{"compound": "LaHTeSe", "space_group": "Pm", "method": "r2SCAN+D3(BJ)", "formation energy [eV atom⁻¹]": -1.25}
{"compound": "Co2FeSi", "space_group": "Fm-3m", "system": "+2.25% biaxial strain in the (001) plane, other dimensions held", "method": "PET-OMat-S (machine-learned potential)", "remark": "without LO-TO splitting", "highest Γ-point phonon frequency [1/cm]": 274}
{"compound": "ordered Ba₀.₅Ca₀.₅Cu₂In", "space_group": "Pmm2", "method": "SevenNet-l3i5 (machine-learned potential)", "atomic volume [A^3/atom]": 21.9}
{"compound": "scheelite-type CaMoO₄", "space_group": "I4₁/a", "system": "under uniaxial strain of -1.5% in the [110] direction", "method": "PET-OMAD-S (machine-learned potential)", "remark": "without LO-TO splitting", "highest Γ-point phonon frequency [1/cm]": 866, "observed": "unstrained CaMoO4 (I41/a): highest zone-centre phonon = 877 cm⁻¹ (Raman spectroscopy)"}